How well do first-principles methods describe Yb2Pd3Ga9 (C2/c)?

Volume
- calculated, r²SCAN: 16.86 Å³/atom
- lab: 17.00 Å³/atom (298 K, diffraction)